Calculated properties

We ran AM05 on InF<sub>3</sub> (indium fluoride) [R-3c] and found that its theoretical least direct gap is 4.17 eV. Measurements on it find a band gap of 8.2 eV.
When cubic double perovskite barium yttrium tantalate is calculated with r²SCANh, the theoretical least direct gap is 4.85 eV. Experimentally, Ba2YTaO6 (Fm-3m) has a band gap of 4.6 eV (powder, diffuse reflectance).
When Ba<sub>2</sub>B<sub>6</sub>O<sub>9</sub>(OH)<sub>4</sub> [P2<sub>1</sub>] is calculated with HSE06+D3, the theoretical least direct gap is 7.37 eV.
When hashemite (barium chromate) is calculated with vdW-DF-cx, the theoretical least direct gap is 2.90 eV. As measured, BaCrO4 (Pnma) has a band gap of 2.63 eV (powder, UV-visible diffuse reflectance).
We ran r²SCAN on cubic sodium tungstate and found that its theoretical least direct gap is 5.73 eV.
We ran HISS on tetragonal platinum(II) sulfide (on the r2SCAN structure) and found that its theoretical least direct gap is 2.60 eV. As measured, it has a band gap of 1.4 eV (powder, diffuse reflectance).
We ran QSGW with the vertex on monoclinic GaTe [C2/m] (on the r2SCAN+rVV10 structure) and found that its theoretical least direct gap is 1.97 eV. Measurements on it find a band gap of 1.8 eV (layered, 0 K).
We ran optB88-vdW on Cd<sub>4</sub>P<sub>2</sub>I<sub>3</sub> [Pbca] and found that its theoretical least direct gap is 1.38 eV.
We ran HSEsol on chalcopyrite-type zinc tin phosphide and found that its theoretical least direct gap is 1.74 eV. In the lab, it shows a band gap of 1.66 eV (chalcopyrite, at Γ).
When wurtzite magnesium telluride (on the r2SCAN+rVV10 structure) is calculated with evGW0, the theoretical least direct gap is 4.30 eV. Experimentally, it has a band gap of 3.49 eV (β, wurtzite, direct).
When YAG (Y3Al5O12) [Ia-3d] (on the r2SCAN structure) is calculated with HLE17, the theoretical least direct gap is 5.50 eV. Experimentally, Y3Al5O12 (Ia-3d) has a band gap of 6.5 eV.
When Ag7AsS6 [P213] is calculated with r²SCAN0, the theoretical least direct gap is 2.51 eV.
We ran PBE0 on Ba<sub>2</sub>InSbSe<sub>5</sub> [Cmc2<sub>1</sub>] and found that its theoretical least direct gap is 2.69 eV.
We ran G0W0 from r²SCAN on PbBiO<sub>2</sub>Cl [Cmcm] (on the r2SCAN structure) and found that its theoretical least direct gap is 3.51 eV. In experiments on it, the optical gap is 2.45 eV (at an unstated temperature, by diffuse reflectance, on a powder).
When Na<sub>2</sub>Be<sub>4</sub>(B<sub>2</sub>O<sub>5</sub>)(BO<sub>3</sub>)<sub>2</sub> [P1] is calculated with vdW-DF2, the theoretical least direct gap is 4.74 eV.
When SrB<sub>4</sub>O<sub>7</sub> (strontium tetraborate) [Pmn2<sub>1</sub>] is calculated with HSEsol, the theoretical least direct gap is 9.57 eV.
We ran TASK on BiVO<sub>2</sub>(SeO<sub>3</sub>)<sub>2</sub> [P2<sub>1</sub>/c] (on the r2SCAN structure) and found that its theoretical least direct gap is 2.95 eV.
When La<sub>2</sub>O<sub>2</sub>Te (lanthanum oxytelluride) [I4/mmm] is calculated with PBE0, the theoretical least direct gap is 3.73 eV.
We ran G0W0 from r²SCAN on 2H-molybdenum diselenide [P6<sub>3</sub>/mmc] (on the r2SCAN+rVV10 structure) and found that its theoretical least direct gap is 1.80 eV. In experiments on MoSe2 (P63/mmc), the smallest direct gap is 1.57 eV (300 K, A exciton transition energy, exciton binding not added).
When α-anhydrous borax is calculated with B3LYP, the theoretical least direct gap is 6.63 eV.
When hübnerite (manganese tungstate) (on the r2SCAN+U structure) is calculated with B3LYP, the theoretical least direct gap is 3.63 eV.
When BaTe<sub>4</sub>O<sub>9</sub> [C2/c] is calculated with HSEsol, the theoretical least direct gap is 4.41 eV.
We ran an optimally tuned hybrid on diamond cubic Si [Fd-3m] (on the r2SCAN structure) and found that its theoretical least direct gap is 3.25 eV. In experiments on Si (Fd-3m), the smallest direct gap is 3.4 eV (298 K, at Γ).
We ran HSE06 on zinc-blende copper(I) fluoride and found that its theoretical least direct gap is 0.49 eV.